{"compound": "As2AlB3N6", "space_group": "P3m1, #156", "system": "at 4 gigapascals", "method": "r2SCAN+D3(BJ)", "lattice parameter a [Å]": 2.634, "unit-cell parameter c [Å]": 19.92, "volumetric mass density [g/cm^3]": 4.068, "mean nearest-neighbor separation [Å]": 1.748, "shortest center-to-vertex distance in the B coordination polyhedron [Å]": 1.521, "longest B–X distance (X = first-shell neighbor) [Å]": 1.521}
{"compound": "Zn3Bi2", "space_group": "Pn-3m, #224", "method": "PBEsol", "lattice parameter a [Å]": 6.442, "volumetric mass density [g/cm^3]": 7.630, "mean nearest-neighbor separation [Å]": 2.789, "shortest center-to-vertex distance in the Zn coordination polyhedron [Å]": 2.789, "longest Zn–X distance (X = first-shell neighbor) [Å]": 2.789}
{"compound": "GaAl4As5", "space_group": "R3m, #160", "method": "PBE", "lattice parameter a [Å]": 4.058, "unit-cell parameter c [Å]": 49.63, "volumetric mass density [g/cm^3]": 3.888, "mean nearest-neighbor separation [Å]": 2.482, "shortest center-to-vertex distance in the As coordination polyhedron [Å]": 2.479, "longest As–X distance (X = first-shell neighbor) [Å]": 2.490}
{"compound": "BaTi2O5", "space_group": "C2, #5", "system": "-3.6% isotropic strain within the (100) plane", "method": "PBEsol", "lattice parameter a [Å]": 17.32, "lattice constant b [Å]": 3.769, "unit-cell parameter c [Å]": 9.083, "volumetric mass density [g/cm^3]": 5.403, "mean nearest-neighbor separation [Å]": 1.945, "shortest center-to-vertex distance in the Ti coordination polyhedron [Å]": 1.725, "experimental value": "BaTi2O5 (C2): a = 16.909, b = 3.937, c = 9.419 Å (single crystal, on the paper's own axes); unstrained BaTi2O5 (monoclinic, C2): density 5.2 g/cm³ (single crystal)"}
{"compound": "CsTlTiF6", "space_group": "P3m1, #156", "method": "PBEsol", "lattice parameter a [Å]": 6.021, "unit-cell parameter c [Å]": 5.090, "volumetric mass density [g/cm^3]": 5.187, "mean nearest-neighbor separation [Å]": 2.113}
{"compound": "Pt3Ni3Pb2", "space_group": "P-4m2, #115", "method": "PBEsol", "lattice parameter a [Å]": 3.909, "unit-cell parameter c [Å]": 7.910, "volumetric mass density [g/cm^3]": 16.15, "mean nearest-neighbor separation [Å]": 2.741}
{"compound": "Ag3BO3", "space_group": "R-3c, #167", "method": "PBE", "lattice parameter a [Å]": 9.825, "unit-cell parameter c [Å]": 14.45, "volumetric mass density [g/cm^3]": 6.310, "mean nearest-neighbor separation [Å]": 1.713, "shortest center-to-vertex distance in the Ag coordination polyhedron [Å]": 2.145, "longest Ag–X distance (X = first-shell neighbor) [Å]": 2.145, "experimental value": "a = 9.878, c = 13.512 Å (diffraction)"}
{"compound": "WZ GaAs", "system": "+1.5% isotropic strain within the (0001) plane", "method": "PBE", "lattice parameter a [Å]": 4.112, "unit-cell parameter c [Å]": 6.645, "volumetric mass density [g/cm^3]": 4.936, "mean nearest-neighbor separation [Å]": 2.502, "shortest center-to-vertex distance in the Ga coordination polyhedron [Å]": 2.502, "longest Ga–X distance (X = first-shell neighbor) [Å]": 2.512, "experimental value": "unstrained GaAs (F-43m): density 5.32 g/cm³ (semi-insulating); unstrained GaAs (P63mc): a = 3.989, c = 6.564 Å (powder)"}